Within DFT-PBEsol, a (1 0 0)-oriented NaIBr3 surface (space group P-1, #2) (d_slab = 11.1 Å) is found to have a valence band maximum below the vacuum level of 6.26 eV. Within DFT-HSE06, a (001)-cut slab of zinc tungstate (~8 Å thick ({101} of the parent tetragonal lattice), outermost O replaced by Se) is found to have a valence band maximum below the vacuum level of 6.29 eV. Within DFT-HSE06, a (0 1 0)-oriented SrHOBr surface (space group C2/m, #12) (d_slab = 6.4 Å) is found to have a valence band maximum below the vacuum level of 6.71 eV. Within DFT-HSE06, a (1 0 0)-oriented NaMg2InSe4 surface (space group I-42m, #121) (d_slab = 15.6 Å) is found to have a valence band maximum below the vacuum level of 6.10 eV. Within DFT (LDA), the (110) surface of Pb6S5Te (space group P2/m) (7.3 Å film) is found to have a valence band maximum below the vacuum level of 5.26 eV. Within HISS, a zirconium dopant on a titanium site in a sheet of titanium dichloride (1-in-12 replacement) is found to have a valence band maximum below the vacuum level of 4.61 eV. Within SCAN, the (0001) surface of hexagonal YH3O3 (space group P63/m) (8.7 Å film) is found to have a valence band maximum below the vacuum level of 5.64 eV. Within DFT-PBEsol, a (11-20)-oriented Rb2RhF6 surface (space group P-3m1, #164) (d_slab = 5.9 Å) is found to have a valence band maximum below the vacuum level of 5.51 eV. The (100) surface of AgCuAl2Se4 (space group I-42m) (14.0 Å film) was studied in DFT (LDA), where its valence band maximum below the vacuum level equals 5.72 eV. Within rVV10, a 2D sheet of InGaSe3 (space group P21/m, #11) (N = 2 layers) is found to have a valence band maximum below the vacuum level of 6.01 eV. A 2D sheet of Bi2Sb2Se3Te3 was studied in LAK, where its valence band maximum below the vacuum level equals 5.39 eV. a (1 0 0)-oriented HgZnSe2 surface (space group Pna21, #33) (d_slab = 3.6 Å) was studied in HLE16, where its valence band maximum below the vacuum level equals 7.05 eV. Within DFT-PBEsol, a (1 0 0)-oriented SrAl2Te4 surface (space group I422, #97) (d_slab = 16.4 Å) is found to have a valence band maximum below the vacuum level of 5.45 eV. The (100) surface of In3Al2P3As2 (space group Imm2) (6.1 Å film) was studied in sX-LDA, where its valence band maximum below the vacuum level equals 5.50 eV. Within DFT-PBEsol, a (1 0 0)-oriented MgSnFeF6 surface (space group C2, #5) (d_slab = 7.9 Å) is found to have a valence band maximum below the vacuum level of 3.89 eV. The (010) surface of Ga3NPSb (space group Cm) (5.6 Å film) was studied in HISS, where its valence band maximum below the vacuum level equals 5.76 eV. a (0001)-oriented SrAg2S2 surface (space group P-3m1, #164) (d_slab = 13.8 Å) was studied in HLE17, where its valence band maximum below the vacuum level equals 5.79 eV. Within BEEF-vdW, a (100)-cut slab of strontium trisulfide (≈13 Å thick, S → Te substitution at the outermost S sites) is found to have a valence band maximum below the vacuum level of 5.36 eV. a (1 0 0)-oriented BaLaS2F surface (space group P4/nmm, #129) (d_slab = 6.3 Å) was studied in DFT-PBEsol, where its valence band maximum below the vacuum level equals 4.18 eV. Within DFT-r2SCAN, the (1 1 0) facet of ceria (CeO2) (space group Fm-3m, #225) (d_slab = 9.5 Å) is found to have a valence band maximum below the vacuum level of 5.02 eV. As measured, CeO2 (Fm-3m) has an ionisation energy of 7.7 eV (film, (111) face, photoelectron spectroscopy). Within mBEEF, a (1 1 0)-oriented BiAsSe surface (space group Pnma, #62) (d_slab = 3.5 Å) is found to have a valence band maximum below the vacuum level of 5.44 eV. Within DFT-PBEsol, a (11-20)-oriented Ca2LuSbO6 surface (space group R-3, #148) (d_slab = 8.6 Å) is found to have a valence band maximum below the vacuum level of 5.78 eV. Within WC, a (1 1 0)-oriented rubidium aluminate surface (space group I-42d, #122) (d_slab = 4.0 Å) is found to have a valence band maximum below the vacuum level of 4.34 eV. Within r2SCAN+D3(BJ)-ATM, the (110) surface of KAs2 (space group C2/m) (13.7 Å film) is found to have a valence band maximum below the vacuum level of 3.94 eV. A (11-20) film of Ga4AlN2P3 (about 7 Å thick (on the ordered crystal's own axes), with Sb for the outermost P) was studied in DFT-HSE06, where its valence band maximum below the vacuum level equals 5.52 eV. A 2D sheet of InGa5Te3Se3 was studied in DFT-r2SCAN (remark: doubtful), where its valence band maximum below the vacuum level equals 5.47 eV. Within r2SCAN+D3(BJ), a (11-20)-oriented Cs2Y2S3Te surface (space group P3m1, #156) (d_slab = 4.1 Å) is found to have a valence band maximum below the vacuum level of 4.87 eV. a (0 0 1)-oriented cadmium diarsenide surface (space group P41212, #92) (d_slab = 10.3 Å) was studied in TASK, where its valence band maximum below the vacuum level equals 4.57 eV. A 2D sheet of RhTeBr (space group P3m1, #156) (1 monolayer) was studied in DFT-r2SCAN (remark: doubtful), where its valence band maximum below the vacuum level equals 5.62 eV. A selenium dopant on a tellurium site (site 2 of 3) in a sheet of Mo2STe3 (1-in-18 replacement) was studied in DFT-r2SCAN (remark: doubtful), where its valence band maximum below the vacuum level equals 5.40 eV. Within DFT-r2SCAN, a (1 1 0)-oriented BeZnS2 surface (space group I-42d, #122) (d_slab = 7.2 Å) is found to have a valence band maximum below the vacuum level of 6.62 eV. Within mTASK, a (0 1 0)-oriented cobalt sulfarsenide surface (space group Pca21, #29) (d_slab = 16.5 Å) is found to have a valence band maximum below the vacuum level of 4.98 eV.